DFT results

According to DFT-LDA, cubic AlTi3 [Fm-3m] (remark: without LO-TO splitting) has a top zone-centre optical mode of 321 1/cm.
According to Tersoff (force field), trigonal Ge5Si [P3m1] (under biaxial strain of +2.25% in the (11-20) plane, other dimensions fixed) (remark: without LO-TO splitting) has a top zone-centre optical mode of 404 1/cm.
At the DFT (PBEsol) level, tetragonal AgAsPb [P4_2/mmc] (external pressure of 3 GPa) (remark: without LO-TO splitting) shows a top zone-centre optical mode of 294 1/cm.
At the DFT-LDA level, trigonal AsGaInP [P3m1] (remark: without LO-TO splitting) shows a top zone-centre optical mode of 349 1/cm.
According to DFT (PBEsol), GaBAs2 [P-4m2] (remark: without LO-TO splitting) has a top zone-centre optical mode of 607 1/cm.
According to DFT (PBE), orthorhombic GaN2Y [Pmc2_1] (remark: without LO-TO splitting) has a top zone-centre optical mode of 634 1/cm.
At the DFT (PBEsol) level, tetragonal F4ScTl [P4/mmm] (+2% uniaxial deformation along [001]) (remark: without LO-TO splitting) shows a top zone-centre optical mode of 516 1/cm.
At the DFT (PBEsol) level, KScO2 [R-3m] (remark: without LO-TO splitting) shows a top zone-centre optical mode of 520 1/cm.
At the DFT (PBE) level, cubic perovskite O3SnSr (external pressure of 5 GPa) (remark: without LO-TO splitting) shows a top zone-centre optical mode of 699 1/cm.
At the DFT (PBEsol) level, Ag2AsO3F [C2/c] (remark: without LO-TO splitting) shows a top zone-centre optical mode of 788 1/cm.
At the MACE-MPA-0 (machine-learned potential) level, tetragonal O9SnSr3Ti2 [P4/mmm] (remark: without LO-TO splitting) shows a top zone-centre optical mode of 751 1/cm.
In experiments on unstrained BaO3Zr (cubic perovskite, Pm-3m), the highest zone-centre phonon is 516 cm⁻¹ (single crystal, infrared reflectivity with Kramers-Kronig analysis). At the DFT-LDA level, cubic perovskite BaO3Zr (ε_biax = +1.6% in the (110) plane) (remark: without LO-TO splitting) shows a top zone-centre optical mode of 515 1/cm.